First-principles data

Within RS-DDH, PbZn5S5Se [P3m1] is found to have a computed bandgap energy of 1.6 eV. InZr3Bi5 [P6/mmm, No. 191] was studied in HSE06, where its computed bandgap energy equals 0.0 eV. MgPd5Al4 [P4/mmm, No. 123] was studied in HSE06, where its computed bandgap energy equals 0.0 eV. Within HSE06+D3, C4H12CuN2O4 [P2_1/c, No. 14] is found to have a computed bandgap energy of 3.9 eV. Ni3Sn [P6_3/mmc, No. 194] (-2% [0001] uniaxial strain) was studied in PBEsol+DMFT, where its computed bandgap energy equals 0.0 eV. Experimentally, unstrained Ni3Sn (P63/mmc) has a band gap of 0 eV (metallic, no gap). Within LDA, Sr2Ta3O8 [C2/m, No. 12] (remark: doubtful: a missing or small moment may come from starting with too little spin, or none) is found to have a computed bandgap energy of 0.0 eV. Nb4GaC2 [R-3m] (+1% uniaxial strain along [11-20]) was studied in HSE06, where its computed bandgap energy equals 0.0 eV. Within GW (G0W0@PBEsol), AgSeO3 [P2_1/m, No. 11] is found to have a computed bandgap energy of 1.6 eV.